Compound & Symmetry & Case & Method & Remark & Result & lab value \\
\hline
SnSi2O6 & C2 & +3% uniaxial strain along [100], other dimensions held & PET-MAD-S 1.6 (machine-learned potential) & - & lowest zone-center optical phonon frequency (negative if imaginary) 106.6 cm⁻¹ & - \\
Pd6Ge2Si & P-6 & +1.5% biaxial strain in the (0001) plane & r2SCAN & - & calculated band-gap energy 0.00 eV & - \\
HfAgSi2 & P4/nmm & - & PET-OMAD-S (machine-learned potential) & - & lowest zone-center optical phonon frequency (negative if imaginary) 75.22 cm⁻¹ & - \\
cubic magnesium titanium tin oxide (Mg4TiSnO8) & #216 & in the unit cell of Mg4SnSiO8 & PBEsol & - & lowest zone-center optical phonon frequency (negative if imaginary) 166.1 cm⁻¹; average ε_∞ 3.720; mean long-wavelength refractive index 1.929; birefringence (n_e − n_o) 0.000 & - \\
Ag9Au5 & P3m1 & - & PET-OMAD-S (machine-learned potential) & - & G_Hill 37.47 GPa; Hill Young's modulus E_H 102.7 GPa; second-order elastic constant C11 188.5 GPa; second-order elastic constant C12 111.3 GPa; second-order elastic constant C13 97.33 GPa; second-order elastic constant C33 193.4 GPa & - \\
CdMgTe2 & P3m1 & - & PW91 & - & G_Hill 11.52 GPa; Hill Young's modulus E_H 31.26 GPa; second-order elastic constant C11 51.92 GPa; second-order elastic constant C12 32.19 GPa; second-order elastic constant C13 24.85 GPa & - \\
monoclinic HfVN2F2 & #6 & - & PBEsol & - & shortest center-to-vertex distance in the Hf coordination polyhedron 2.011 Å; distance from hafnium to the furthest atom in its first coordination sphere 2.235 Å & - \\
trigonal Au-Ag-In compound AuAg3In4 & #156 & uniaxial strain ∥ [0001]: +0.8% & PBEsol & - & mean transverse strain ε_trans -0.387 % & - \\
sulvanite copper niobium sulfide & - & - & LDA & - & V/N 19.2 Å³ per atom & volume 20.80 Å³/atom (294 K, diffraction) \\
trigonal lead cadmium telluride (PbCdTe2) & #156 & 2 GPa & PBE & doubtful & harmonic average of the effective mass of holes over crystal directions 0.454 m₀ & - \\
cubic Re-Co-Cu-Pb compound ReCoCuPb & #216 & in the unit cell of MnCoCuPb & PBEsol & - & net magnetization 0.57 μB/atom & - \\
hexagonal copper magnesium arsenide (CuMg4As3) & #187 & - & PBE & - & enthalpy of formation -0.21 eV/atom & - \\